First-principles data

Y16Al15SiO48 (P-1), (1-11) face
functional: r²SCAN
specific surface energy: 1.49 J/m²

Al3O3N (R-3m)
functional: r2SCAN+rVV10
shear modulus G: 150 GPa
Young's modulus (Y): 372 GPa
experiment: Al3O3N (spinel, Fd-3m): Young's modulus = 330 GPa (298 K)

Ba23Sr8VO32 (P4/mmm)
functional: r2SCAN0
mass per unit volume: 5.82 g/cm3
energy relative to competing phases: 59 meV/atom

brownmillerite Sr2In2O5 (Ima2)
functional: HSE06 with spin-orbit coupling where it matters, over all directions
m_e*: 0.33 m0

LuRh4B4 (P42/nmc)
functional: r²SCAN
calculated VBM–CBM gap: 0.00 eV
experiment: band gap = 0 eV (a metal, no gap)

α-MnMoO4, (110) face
functional: r2SCAN+U
E_ads(H) on an anion: 0.22 eV

antifluorite Mg2C, Pd interstitial
functional: the study of a defect (r2SCAN, against HSE06's band edges)
defect formation energy (DFE) with E_F at the center of the band gap, under defect-favoring growth conditions: 4.47 eV
interstitial formation energy at mid-gap (elemental reference): 2.74 eV

Be7Cd8SnSi16As32 (I-4)
functional: HSE
cell volume per atom: 21.9 Å3/atom